With optB86b-vdW, we obtain for Sn2CGe in P3m1 a volume of 22 Å^3/atom. With DFT-PBEsol, we obtain for LuTaO4 in Pnc2, #30 (at the lattice parameters of ScTaO4) (remark: doubtful) a theoretical band gap E_g of 3.5 eV. With DFT-PBEsol, we obtain for HfZrGe2O8 in I-4m2, #119 a theoretical lowest direct bandgap of 4.236 eV. With PET-OMat-S (machine-learned potential), we obtain for Fe2CoPt in Immm, #71 an E_form of -0.1 eV atom⁻¹. Calculations on Ta3VO8 in P2/m (+2% biaxial strain in the (001) plane) with DFT-PBE yield a volume of 12 Å^3/atom. With DFT-PBEsol, we obtain for a freestanding sheet of SnMgO2 (ε_biax = +2% in plane) an E_vac − E_VBM of 5.2 eV. Calculations on Ga3AlN4 in P3m1 (+3% biaxial strain in the (0001) plane, other dimensions held) with GW (G0W0 from PBE) yield a theoretical lowest direct bandgap of 3.057 eV. As measured, Ga3AlN4 (alloy, P63mc) has a band gap of 3.95 eV (film, 106 nm, 300 K, spectroscopic ellipsometry). Calculations on SrSnS3 in Amm2, #38 with revPBE yield a DOS near E_F (about ±0.2 eV) of 0.275 states/eV per atom. With PET-OMAD-S (machine-learned potential), we obtain for zinc-blende SiC a polycrystalline shear modulus in the Voigt-Reuss-Hill approximation of 173.5 GPa, a polycrystalline Young's modulus (Hill) of 409.3 GPa, an elastic constant C11 of 370.3 GPa, an elastic constant C12 of 134.1 GPa, an elastic constant C44 of 224.6 GPa and a Poisson's ratio (Voigt–Reuss–Hill average) of 0.179. When it is measured, the shear modulus is 186 GPa (β), the Young's modulus is 440 GPa (polycrystal, CVD, over 99.99% dense), the C11 is 395 GPa (3C, single crystal), the C12 is 142 GPa (zinc blende (3C, beta), quoted earlier experiment), the C44 is 256 GPa (zinc blende (3C, beta), quoted earlier experiment) and the Poisson's ratio is 0.17 (3C, 298 K, isotropic aggregate average from single-crystal elastic constants). Calculations on TaNbC in P3m1 with MACE-MPA-0 (machine-learned potential) yield a lowest zone-centre optic mode frequency (negative when imaginary) of 133.2 1/cm. With WC, we obtain for Cu4Ag2GaSn in Amm2 (-1% biaxial strain in the (010) plane) a DOS near E_F (about ±0.2 eV) of 0.263 states/eV per atom. Calculations on LaZn3Si2 in P6/mmm, #191 (starting from the P6/mmm structure) with DFT-PBEsol yield a volume of 18 Å^3/atom. Calculations on YAu2 in I4/mmm, #139 (at the lattice parameters of ScAu2) with DFT-r2SCAN yield a DOS near E_F (about ±0.2 eV) of 0.318 states/eV per atom and a mean carrier speed at the Fermi energy of 7.082 10⁵ m/s. With PET-MAD-S 1.6+D3(BJ) (machine-learned potential), we obtain for Bi3Te2Se in P3m1 (remark: without LO-TO splitting) a maximum zone-center phonon frequency (no LO-TO splitting) of 158 1/cm. With DFT (LDA), we obtain for MoRu2IrO8 in Cmm2 an E_form of -1.6 eV atom⁻¹. With MACE-MPA-0 (machine-learned potential), we obtain for Ga2BP3 in Imm2, #44 ((001) biaxial strain, ε = -1.5%) an E(ε) − E(0) of 2.975 meV atom⁻¹ and an average in-plane stress (tensile positive) of -1.825 GPa. With DFT-PBEsol, we obtain for Ba2FeNbO6 in P4/mmm, #123 (spin polarization neglected) a volume of 13 Å^3/atom. Calculations on AlSb in Pmmn (-0.8% biaxial strain in the (100) plane) with DFT-PBE (remark: without LO-TO splitting) yield a maximum zone-center phonon frequency (no LO-TO splitting) of 214 1/cm. In the lab, unstrained AlSb (F-43m) shows a highest zone-centre phonon of 319 cm⁻¹ (infrared reststrahlen reflectivity). With DFT-PBEsol, we obtain for ordered Ta0.5Nb0.5Co2 in P-6m2, #187 ((0001) biaxial strain, ε = +2%) (remark: doubtful) an E(ε) − E(0) of 11.30 meV atom⁻¹. With PBE+U, we obtain for Co3Mn2RuO8 in C2/m, #12 an E_form of -1.6 eV atom⁻¹. With DFT-PBE, we obtain for a freestanding sheet of ordered AlSe0.5S0.5 (remark: without LO-TO splitting) a maximum zone-center phonon frequency (no LO-TO splitting) of 466 1/cm. With PET-OMat-S (machine-learned potential), we obtain for Sc2GaN3 in Immm, #71 (remark: without LO-TO splitting) a maximum zone-center phonon frequency (no LO-TO splitting) of 582 1/cm. With PET-MAD-S 1.6 (machine-learned potential), we obtain for HfMoN2 in P-6m2 (remark: without LO-TO splitting) a maximum zone-center phonon frequency (no LO-TO splitting) of 656 1/cm. With DFT-PBE, we obtain for Li2TaNbO6 in R3, #146 (R3 chemical order, 12% hetero-pairs) a ρ_calc of 5.098 g cm⁻³, a mean nearest-neighbour (NN) spacing of 1.871 Å, a unit-cell edge length a of 5.306 Å and a unit-cell edge length c of 30.76 Å. Calculations on Co3Sn2 in R-3m with DFT-PBEsol yield a magnetic moment per atom of 0.3 μB per atom. Calculations on Ca5CdO6 in Cm (+1.5% uniaxial strain along [100], other dimensions held) with DFT-PBEsol yield a mean nearest-neighbour (NN) spacing of 2.270 Å, a minimum first-shell coordination distance d_min of Ca of 2.265 Å and a maximum first-shell bond length around calcium of 2.423 Å. With DFT-PBE, we obtain for ZnSnO3 in R3c, #161 ((0001) biaxial strain, ε = +3%) a volume of 12 Å^3/atom. With r2SCANh, we obtain for SnO2 in P3221 a theoretical lowest direct bandgap of 3.118 eV. When SnO2 (P42/mnm) is measured, the band gap is 3.6 eV (n-type). With PW91, we obtain for wurtzite InP in P63mc a polycrystalline shear modulus in the Voigt-Reuss-Hill approximation of 30.94 GPa, a polycrystalline Young's modulus (Hill) of 79.09 GPa, an elastic constant C11 of 104.3 GPa, an elastic constant C12 of 42.33 GPa and an elastic constant C13 of 30.51 GPa. Experimentally, InP (F-43m) has a shear modulus of 34.3 GPa (isotropic average of measured elastic constants) and a Young's modulus of 89 GPa. Calculations on TaSbO5 in Amm2, #38 with DFT-r2SCAN (remark: doubtful: it includes the strain energy of another functional's geometry) yield an E_form of -2.3 eV atom⁻¹. Calculations on TaNb3N4 in C2 (C2 order with 38% unlike pairs) with DFT-PBEsol yield a ρ_calc of 10.05 g cm⁻³, a mean nearest-neighbour (NN) spacing of 2.209 Å, a unit-cell edge length a of 10.49 Å, a lattice parameter b of 5.079 Å, a unit-cell edge length c of 6.428 Å and a lattice parameter β (conventional cell) of 95.92 °. With DFT-r2SCAN, we obtain for In4Te2SeS in P3m1, #156 ((0001) biaxial strain, ε = -1.5%) a hole effective mass (harmonic mean over directions) of 0.222 mₑ.